First-principles data

compound & symmetry & system & experiment & theory & remark & result \\
\hline
Au2 P3 & C2/m & Cd_Au center (2-fold site), 1 in 12 & - & r²SCAN & doubtful: it includes the strain energy of another functional's geometry & substitutional energy 0.62 eV \\
LaBi3Se4 & Pm-3m & - & - & GGA-PBE & - & ΔEf -0.60 eV per atom \\
SnSi5C6 & P3m1 & B substituting for Si (site 1 of 5), 1 in 15 & - & LDA & doubtful: it includes the strain energy of another functional's geometry & substitutional energy 2.04 eV \\
ordered Cd0.5Hg0.5Te & R3m & In_Hg center, 1 in 7 & - & PBE+D3 & doubtful & substitutional energy -0.32 eV \\
S2 Sc2 Se1 & I-4m2 & (100) surface, 9.4 Å film & - & GGA-PBEsol & - & specific surface energy 0.77 J m⁻² \\
C1 Mo1 N2 Nb3 & I4mm & N_C^{×} center, 35-atom cell, from the pure elements & - & GGA-PBEsol & - & formation energy -1.32 eV \\
WGeSi & I4mm & neutral Si vacancy, 27-atom cell, from the pure elements & - & GGA-PBEsol & - & formation energy 2.06 eV \\
Ge2 S5 Sc2 & P-3m1 & - & - & vdW-DF-cx & - & ΔEf -1.37 eV per atom \\
Ba2 O6 Sn1 Zr1 & P4/mmm & Zr_i^{×} center, 30-atom cell & undoped BaZr0.5Sn0.5O3 (alloy, Pm-3m): band gap = 4.2 eV (UV-vis diffuse reflectance at room temperature) & GGA-PBEsol & - & calculated max. energy gap near EF 2.211 eV; calculated energy gap between occupied and unoccupied states 0.684 eV \\
C & Fd-3m & (110) surface, 12.6 Å film, hydrogen-capped & - & GGA-PBE & - & electron affinity (EA) 0.97 eV \\
WMoSe4 & Pmmn & sheet, 1 layer & - & r2SCAN+D3(BJ) & - & average nearest-neighbor distance ⟨dNN⟩ 2.528 Å; thickness t measured between outermost atomic centres 3.326 Å; cell parameter a 3.304 Å; unit-cell parameter b 5.724 Å \\
Be1 O2 Zn1 & I-42d & Au_Zn center, 1 in 10 & - & r²SCAN & doubtful: it includes the strain energy of another functional's geometry & substitutional energy 5.08 eV \\
ordered InP0.5As0.5 & P2_13 & (001) surface, 11.1 Å film & - & r²SCAN & - & average nearest-neighbor distance ⟨dNN⟩ 2.539 Å; separation of the film's two opposite outermost atomic planes 9.685 Å; minimum nearest-neighbour distance 2.476 Å \\
Al1 Ga1 N3 Sc1 & P3m1 & V_Al^{×} center (site 2 of 2), 36-atom cell & - & GGA-PBE & doubtful: a reported test of magnetic order or of stability may not show what is said of it & average outward displacement of the defect's nearest neighbors 1.307 Å; maximum host-atom displacement Δr_max 1.637 Å \\
Ca1 Mg1 O2 & R-3m & (10-10) surface, 4.6 Å film & - & GGA-PBE & doubtful: it includes the strain energy of another functional's geometry & specific surface energy 1.82 J m⁻² \\
N6 Ti1 V2 W3 & Imm2 & - & - & LDA & doubtful: it includes the strain energy of another functional's geometry & mixing energy relative to VWN2 and TiWN2 in the Imm2 structure -1.361 meV per atom \\
wurtzite MgO & P6_3mc & V_O^{×} center, under +2.25% of biaxial strain in the (0001) plane, 36-atom cell, O-rich & - & MACE-MPA-0 (machine-learned potential) & doubtful: it relaxed to a cell whose proportions differ from the given one's by over 8% & formation energy 6.79 eV \\
In3Ga2AsSb4 & R3m & (11-20) surface, 4.5 Å film & - & GGA-PBE & - & average nearest-neighbor distance ⟨dNN⟩ 2.664 Å; separation of the film's two opposite outermost atomic planes 3.160 Å; minimum nearest-neighbour distance 2.459 Å \\
delafossite LaCuO2 & R-3m & neutral O vacancy, 32-atom cell, from the pure elements & - & SevenNet-0 (machine-learned potential) & - & formation energy 4.84 eV \\
N1 Ti1 & - & (001) surface, 6.3 Å film & - & LDA & - & specific surface energy 1.68 J m⁻² \\
YScInN3 & P3m1 & La substituting for Y (site 1 of 2), 1 in 6 & - & GGA-PBEsol & - & cell parameter a 3.340 Å; c lattice constant 15.94 Å; avg. dopant–NN distance (6 neighbors) 2.448 Å; change in cell volume per atom 1.512 % \\
Sb1 Sc1 Se1 Te2 & R3m & 2D sheet, 2 layers & - & PBE+D3(BJ) & - & cleavage energy Ecl 0.76 J m⁻² \\
double perovskite Sr2AlTaO6 & - & Sr_Ta^{×} center, 40-atom cell, from the pure elements & - & SevenNet-l3i5 (machine-learned potential) & - & formation energy 10.21 eV \\
β-PbO & - & 2D sheet, 1 layer & - & PBE+D3(BJ) & - & me* 0.40 m_0 \\